{"compound": "rhombohedral Li15Ba2Al2", "space_group": "#166", "method": "r2SCAN+rVV10", "volume [A^3/atom]": 24}
{"compound": "tetragonal BaNiSn3", "space_group": "#107", "method": "DFT (r2SCAN)", "volume [A^3/atom]": 26}
{"compound": "orthorhombic YNiSn", "space_group": "#62", "method": "r2SCAN+rVV10", "volume [A^3/atom]": 20, "experiment": "volume = 20.23 Å³/atom (diffraction)"}
{"compound": "tetragonal V2Ru3In", "space_group": "#123", "method": "DFT (r2SCAN)", "volume [A^3/atom]": 14}